r2SCAN meta-GGA gives Hf4NiSn (No. 124) a cell parameter a of 6.644 Å, a c-axis lattice parameter of 5.474 Å, a density of 12.25 g cm⁻³, an avg. NN distance rNN of 2.711 Å and a separation of the closest pair of atoms of 2.706 Å.
r2SCAN meta-GGA predicts that Zr3InN2 (No. 194) has a cell parameter a of 3.259 Å and a c-axis lattice parameter of 20.36 Å.
r2SCAN meta-GGA gives the Si_N defect (site 1 of 3) in YSc3In2N6 (No. 5) (1 in every 18 substituted) an energy of substitution of 5.82 eV.
HSE06 hybrid DFT gives AgCu2AuSn2 (No. 63) an average DOS within approximately ±0.4 eV of the Fermi level of 0.265 states/eV per atom.
MACE-MPA-0 (machine-learned potential) gives the neutral Vac_Ni defect (site 3 of 3) in PdNi3Se6 (No. 146) (vs. pure elements, 30 atoms/cell) a ΔEf of 1.00 eV.
PBEsol+D3 gives a sheet of Bi2Sb4S4Te5 (No. 8) (1L) an electron affinity χ of 4.53 eV.
GFN1-xTB (tight binding) gives the neutral Vac_C defect (site 3 of 3) in ordered Ge0.2Si0.8C (No. 5) (supercell size: 40 atoms) a theoretical ε(lowest unoccupied) − ε(highest occupied) of 0.000 eV.
r2SCAN meta-GGA predicts that a (100)-oriented surface of Ca2Pd2Cu (No. 71) (slab thickness = 8.5 Å) has an average DOS within approximately ±0.2 eV of the Fermi level of 0.301 states/eV per atom.
r2SCAN meta-GGA predicts that NaCa3RuO6 (No. 167) (remark: not the ground state) has a cell parameter a of 9.209 Å and a c-axis lattice parameter of 11.13 Å.
r2SCAN meta-GGA predicts that Ru7Co (No. 187) has a transverse sound velocity vt of the polycrystalline aggregate of 3.896 km/s and a Debye temperature from elastic constants of 545.0 K.
r2SCAN meta-GGA predicts that the (11-20) surface of Zr6AlO (R-3) (8.4 Å film) has an average DOS within approximately ±0.2 eV of the Fermi level of 1.055 states/eV per atom.
HSE06 hybrid DFT gives the (11-20) surface of BaNiSn2 (R-3m) (4.3 Å film) an E_vac − EF of 3.17 eV.
PET-OMat-S (machine-learned potential) predicts that VMnFeGa (No. 216) has a G_VRH of 94.40 GPa, a Hill-averaged Young's modulus of 243.4 GPa, an elastic constant C11 of 281.8 GPa, an elastic constant C12 of 147.9 GPa, an elastic constant C44 of 118.8 GPa and a Hill-averaged Poisson ratio of 0.289.
HSE06 hybrid DFT predicts that a (110)-oriented surface of SrV2O6 (strontium metavanadate) (No. 12) (slab thickness = 10.0 Å) (remark: doubtful: the cells may differ in a second way, such as a distortion that only some of them made, so their differences needn't come from the stated change) has a valence band maximum below the vacuum level of 7.45 eV.
r2SCAN meta-GGA predicts that the Cr_Ag defect in stannite silver zinc tin sulfide (10% Cr-doped) (remark: doubtful: the moment doesn't fit the electron count, so bands are partly filled on this k-mesh) has a net spin magnetic moment per cell of 4.75 μB and a highest spin magnetic moment among all atomic sites of 3.777 μB.
optPBE-vdW gives a (110)-oriented surface of V5Mo4 (No. 139) (slab thickness = 19.3 Å) a theoretical Eg of 0.00 eV.
As measured, YB2 (P6/mmm) has a volume of 12.12 Å³/atom (diffraction). r2SCAN meta-GGA gives AlB2-type yttrium diboride an average volume per atom of 12.1 Å3/atom.
DFT (PBEsol) gives the (11-20) surface of KNCO (R3m) (8.3 Å film) a surface formation energy of 0.17 J/m2.
HISS predicts that BeZnCd2SeTe3 (Cm) has an average volume per atom of 28.3 Å3/atom.
DFT (PBEsol) gives a (11-20)-oriented surface of Au2SnSb2 (No. 166) (slab thickness = 8.2 Å) (remark: doubtful) an average DOS within approximately ±0.2 eV of the Fermi level of 0.420 states/eV per atom.
BEEF-vdW predicts that a (100)-oriented surface of TaB2 (tantalum diboride) (No. 141) (slab thickness = 9.5 Å) (remark: doubtful: it includes the strain energy of another functional's geometry) has a surface formation energy of 2.61 J/m2.
HSE06 hybrid DFT gives a (001)-oriented surface of BaCdO2 (No. 62) (slab thickness = 17.9 Å) a surface formation energy of 0.81 J/m2.
DFT (PBEsol) predicts that ordered Nb3In0.5Ga0.5 (No. 200) has an E_form of -0.10 eV per atom.
HSE06 hybrid DFT gives the neutral Sb_Al defect (site 5 of 5) in InAl5Sb6 (No. 6) (vs. pure elements, 24 atoms/cell) (remark: doubtful: it includes the strain energy of another functional's geometry) a ΔEf of 2.11 eV.
HSE06 hybrid DFT predicts that Li3YAs2 (No. 164) has a theoretical Eg of 0.64 eV.
r2SCAN meta-GGA gives Ba2CP2Br2 (No. 12) an E_form of -1.37 eV per atom.
r2SCAN meta-GGA gives the Ge_S defect in chalcopyrite copper gallium sulfide (1 in every 16 substituted) (remark: doubtful) a net spin magnetic moment per cell of 0.222 μB and a highest spin magnetic moment among all atomic sites of 0.053 μB.
r2SCAN meta-GGA gives La5Co2Te (No. 69) an average DOS within approximately ±0.4 eV of the Fermi level of 0.927 states/eV per atom.
r2SCAN meta-GGA predicts that a (110)-oriented surface of VCo3Ga2 (No. 123) (slab thickness = 11.4 Å) has a surface formation energy of 2.02 J/m2.
In the lab, UPTe (I4/mmm) shows an ordered moment of 1.44 μB (for U, at liquid helium temperature, by neutron diffraction). OFR2 predicts that UPTe (No. 139) has an average DOS within approximately ±0.4 eV of the Fermi level of 1.369 states/eV per atom, a near-EF spin polarization of 66.63 % and a highest spin magnetic moment among all atomic sites of 1.744 μB.
SCAN gives the Tl_In defect in Cu2InAlSe4 (No. 121) (1 in every 4 substituted) (remark: doubtful: it includes the strain energy of another functional's geometry) an energy of substitution of 1.07 eV.
r2SCAN+SOC gives Y5As3 (No. 162) an average DOS within approximately ±0.4 eV of the Fermi level of 0.669 states/eV per atom.